DFT results

## Cu2AgNi3O6 in C2/m
PBEsol results
D_calc: 7.266 g cm⁻³
average nearest-neighbor distance: 1.990 Å
unit cell dimension a: 5.136 Å
unit cell dimension b: 8.576 Å
cell length c: 5.624 Å
lattice angle β of the conventional cell: 110.7 deg

## GeSnS2Se2 in Cm
rVV10 results
cell volume per atom: 23.7 Å³ per atom

## ScTlGeF6 in P312
LDA results
ΔH_f: -2.93 eV/atom

## Ba3SrPt2I2 in Pm
PBEsol results
D_calc: 6.936 g cm⁻³
average nearest-neighbor distance: 3.205 Å
unit cell dimension a: 6.393 Å
unit cell dimension b: 4.634 Å
cell length c: 9.380 Å
lattice angle β of the conventional cell: 99.82 deg

## In3Al2P2Sb3 in R3m
MACE-MPA-0 (machine-learned potential) results
remark: without LO-TO splitting
ω_max(Γ): 320 cm-1

## AgNCO in P21/m
LDA results
remark: doubtful: it relaxed to a cell whose proportions differ from the given one's by over 8%; without LO-TO splitting
ω_max(Γ): 2255 cm-1
experimental value: highest zone-centre phonon = 2152 cm⁻¹ (powder, FT-IR absorption)

## MgBeZn4Se2Te4 in Cm
r2SCAN results
calculated bandgap energy: 2.10 eV

## SrPbHf2S6 in Imm2
MACE-MPA-0 (machine-learned potential) results
highest Γ-point phonon frequency of the simulation cell: 400.5 cm-1

## InSeO3F in P21/m
r2SCAN+D3(BJ)-ATM results
CBM effective mass: 0.59 m_e

## Ti2WRh3 in P4/mmm
PBEsol results
cell volume per atom: 14.4 Å³ per atom

## ZrSc2Fe3Pt6 in C2/m
r2SCAN+rVV10 results
remark: doubtful: it includes the strain energy of another functional's geometry
ΔH_f: -0.83 eV/atom

## PdCu4Sb in F-43m, [001]–[110] shear strain: +1.12%
r2SCAN results
density of electronic states g(E) within roughly 0.2 eV on either side of the Fermi level: 0.384 states/eV per atom
E(ε) − E(0): 0.232 meV per atom
shear stress: 0.497 GPa